Computed values

MgCd2ZnO4 in Amm2; PET-OMat-S (machine-learned potential); volume 14.5 Å^3/atom
trigonal V₂ZrSrO₈ in P3̄m1; r2SCAN+D3(BJ); E_f -3.04 eV/atom
orthorhombic ScSbO₄ in Cmmm; WC (remark: doubtful: it includes the strain energy of another functional's geometry); E_f -2.30 eV/atom
rhombohedral AlGa₃N₂As₂ in R3m; HSE06; E_f -0.19 eV/atom
hexagonal In₂CsRbSe₄ in P6̄m2; r2SCAN+D3(BJ)+SOC; E_f -1.05 eV/atom
triclinic LiYNa₂I₅Br in P1; r2SCAN+D3(BJ)-ATM (remark: doubtful); harmonic mean of the directional hole effective masses 0.958 m_0
monoclinic In₂Cu₂SeSTe₂ in C2; PBEsol (remark: doubtful: the gap is so narrow that the bands may be crossed or inverted); computed band gap Eg 0.04 eV
rhombohedral YRb₃Cl₆ in R3̄; LDA (remark: doubtful); harmonic mean of the directional hole effective masses 4.610 m_0
monoclinic Sn₅C₂Ge₃ in Cm; r2SCAN; average Sn-site bond length (first coordination sphere) 2.267 Å
tetragonal Cu₄CdO₅ in I4̄m2; PBEsol (remark: without LO-TO splitting); maximum zone-center phonon frequency (no LO-TO splitting) 452 cm⁻¹
orthorhombic Zr₄CN₃ in Pmmm; PBEsol (remark: without LO-TO splitting); maximum zone-center phonon frequency (no LO-TO splitting) 582 cm⁻¹
orthorhombic IrPTe in Pmn2₁; r2SCAN; a-axis lattice constant 3.852 Å; b 4.947 Å; c 6.070 Å; mass density 10.07 g/cm3; average nearest-neighbour interatomic distance 2.443 Å
orthorhombic AgYBaS₂Se in Cmcm; r2SCAN (remark: without LO-TO splitting); maximum zone-center phonon frequency (no LO-TO splitting) 274 cm⁻¹
orthorhombic Nb₈AsP₇ in Cmm2, 3 GPa; SevenNet-0 (machine-learned potential); lowest zone-center optical phonon frequency (negative if imaginary) 69.82 cm⁻¹
orthorhombic Zn₄ScCa in Pmmm, +2% (001) biaxial strain, out-of-plane dimension fixed; vdW-DF2; computed band gap Eg 0.00 eV
orthorhombic Au₃Ag₅V₂ in Amm2; r2SCAN; net magnetization 0.51 Bohr magnetons per atom
orthorhombic Pd₃Sr₂O₅ in Cmmm; r2SCAN+rVV10; E_f -1.54 eV/atom
monoclinic BiRb₂SbO₄ in C2, +3% strain applied along the [100] axis; vdW-DF-cx (remark: doubtful: it relaxed to a cell whose proportions differ from the given one's by over 8%); volume 20.4 Å^3/atom
triclinic As₄SeS in P1̄; PBE0+SOC; computed band gap Eg 1.17 eV
monoclinic AlInSe₃ in Cc; r2SCAN; direction-averaged optical dielectric constant 6.162; polarization-averaged long-wavelength refractive index 2.482
tetragonal ZnCd₂SeTe₂ in I4̄m2; HSE06; a-axis lattice constant 4.442 Å; c 18.88 Å; mass density 5.566 g/cm3; average nearest-neighbour interatomic distance 2.677 Å; shortest Te–neighbor distance in the first coordination shell 2.674 Å; largest Te–ligand distance in the first coordination shell 2.816 Å
monoclinic Cd₈S₆TeSe in Pm; GW (G0W0@r2SCAN); computed direct band gap 1.929 eV
CdI2-type hafnium disulfide, +1.5% (0001) biaxial strain, out-of-plane dimension fixed; PET-OMat-S+D3(BJ) (machine-learned potential) (remark: without LO-TO splitting); maximum zone-center phonon frequency (no LO-TO splitting) 328 cm⁻¹; vs lab value: unstrained HfS2 (1T, P-3m1): highest zone-centre phonon = 337.4 cm⁻¹ (single crystal, 300 K, Raman scattering)
hexagonal SnLaAl in P6₃/mmc; PBEsol (remark: without LO-TO splitting); maximum zone-center phonon frequency (no LO-TO splitting) 317 cm⁻¹